Calculated properties

Q: What does HSE06 give for InBN2 (P3m1)?
A: The calculated minimum direct band gap is 1.903 eV.

Q: What does HSE06@PBE give for the cadmium zinc telluride CdZnTe2 (P-4m2) (-2% (001) biaxial strain)?
A: The calculated minimum direct band gap is 1.464 eV.

Task: estimate the PBEsol result for the mercury indium gallium sulfide HgInGaS4 (Aem2).
Answer: calculated minimum direct band gap 0.806 eV

Task: estimate the TPSS result for Pb2TiHfO6 (Amm2).
Answer: calculated minimum direct band gap 2.324 eV

Task: estimate the PBE+D3(BJ) result for AsPN2I4 (Cm).
Answer: calculated minimum direct band gap 1.329 eV

Task: estimate the r2SCAN0 result for CdZn3S2Se2 (P3m1) (-1.2% axial strain in the [1-100] direction).
Answer: calculated minimum direct band gap 2.709 eV

Q: What does HSE06 give for the potassium titanium molybdenum oxide K2TiMoO6 (Amm2)?
A: The calculated minimum direct band gap is 2.545 eV.

Task: estimate the HSE06@PBE result for WMoS3Te (P3m1) (-3% biaxial strain in the (0001) plane).
Answer: calculated minimum direct band gap 1.557 eV

Experiment gives RuSi0.5Ge0.5 (alloy, P213) at ambient pressure a band gap of 0.2 eV (electrical transport).
Q: What does mBJ give for Ru2GeSi (P2_1) (external pressure of 1.5 GPa)?
A: The calculated minimum direct band gap is 0.342 eV.

Q: What does PW91 give for a nanosheet of lead selenide PbSe (biaxial strain ε_∥ = +2%)?
A: The calculated minimum direct band gap is 1.357 eV.

Q: What does optB88-vdW give for Ruddlesden-Popper Ba2ZrO4 (I4/mmm)?
A: The calculated minimum direct band gap is 3.276 eV.

Task: estimate the PBE0 result for Sn2GeSi (P-4m2) (+0.5% uniaxial strain along [110]).
Answer: calculated minimum direct band gap 1.210 eV

In the lab, Ag2S (α, acanthite, P21/c) shows a band gap of 0.9 eV (300 K, direct).
Task: estimate the r2SCAN result for the silver sulfide Ag2S (Pn-3m).
Answer: calculated minimum direct band gap 1.916 eV

Task: estimate the mBJ result for Cs3Ca2Cl7 (I4/mmm).
Answer: calculated minimum direct band gap 6.777 eV

Measurements on GaP (P63mc) find a band gap of 2.19 eV (nanostructure, film, 10 K, photoluminescence excitation).
Task: estimate the HSE06 result for wurtzite GaP.
Answer: calculated minimum direct band gap 2.103 eV

Task: estimate the RPBE result for TiSi2O6 (C2) (-0.75% (001) biaxial strain).
Answer: calculated minimum direct band gap 4.185 eV

Task: estimate the LDA result for the tin bismuth tantalum oxide Sn2BiTaO6 (R-3).
Answer: calculated minimum direct band gap 2.143 eV

Q: What does HSE06 give for SiGe (Pmna) (-1% biaxial strain in the (001) plane)?
A: The calculated minimum direct band gap is 1.234 eV.

Q: What does PBEsol give for GeSi3 (P2/m) (+2.4% (001) biaxial strain) (remark: doubtful: the gap is so narrow that the bands may be crossed or inverted)?
A: The calculated minimum direct band gap is 0.196 eV.

Task: estimate the HSE06@PBE result for K2SeBr6 (Fm-3m) (external pressure of 2 GPa).
Answer: calculated minimum direct band gap 2.872 eV

Task: estimate the PBEsol result for the magnesium zinc oxide Mg4ZnO5 (R-3m) (-0.5% axial strain in the [0001] direction).
Answer: calculated minimum direct band gap 3.415 eV

Q: What does HSE06 give for PbSrTi2O6 (P4mm)?
A: The calculated minimum direct band gap is 3.938 eV.

Task: estimate the HSE06@PBE result for the strontium calcium hafnium oxide SrCaHf2O6 (P4/mmm) (external pressure of 3 GPa).
Answer: calculated minimum direct band gap 5.625 eV

Experimentally, In0.5Al0.5P (zincblende random alloy, F-43m) has a smallest direct gap of 2.6 eV (film, low-temperature optical absorption).
Task: estimate the HSE06@PBE result for the indium aluminum phosphide InAlP2 (P-4m2).
Answer: calculated minimum direct band gap 2.527 eV

When ZrO2 (tetragonal, P42/nmc) is measured, the smallest direct gap is 5.87 eV (film, nanostructure, 5 nm layers in Al2O3 nanolaminate, Al2O3 absorption subtracted, optical transmission and reflection).
Task: estimate the HSE06@PBE result for the zirconium oxide ZrO2 (P4_2/nmc) (+1.2% (001) biaxial strain).
Answer: calculated minimum direct band gap 5.949 eV

In the lab, unstrained WO3 (P21/c) shows a smallest direct gap of 3.5 eV (direct optical gap, photoelectrochemical).
Task: estimate the HSE06@PBE result for the tungsten oxide WO3 (Pm-3m) (-0.75% (001) biaxial strain).
Answer: calculated minimum direct band gap 3.244 eV

Q: What does LDA give for the cadmium zinc sulfide Cd7ZnS8 (P3m1) (-0.8% (11-20) biaxial strain)?
A: The calculated minimum direct band gap is 0.966 eV.

When La2O3 (C-form, Ia-3) is measured, the optical gap is 5.6 eV (film, onset of strong absorption, UV absorption edge).
Task: estimate the PBEsol result for A-type La2O3.
Answer: calculated minimum direct band gap 3.888 eV

Q: What does r2SCAN give for B1 CsF (+3% equibiaxial strain in (001), other strain components zero)?
A: The calculated minimum direct band gap is 6.096 eV.

Q: What does HSE06@PBE give for the indium aluminum arsenide InAl2As3 (C222) (+0.8% axial strain in the [010] direction)?
A: The calculated minimum direct band gap is 1.785 eV.

Q: What does HSE06 give for SnGeO4 (P-3m1) (-2% (0001) biaxial strain)?
A: The calculated minimum direct band gap is 3.593 eV.

Experimentally, unstrained LaAlO3 (perovskite, R-3c) has a band gap of 5.6 eV.
Task: estimate the HSE06@PBE result for the lanthanum aluminum oxide LaAlO3 (Imma) (shear strain of +2.25% between the [100] and [010] directions).
Answer: calculated minimum direct band gap 5.889 eV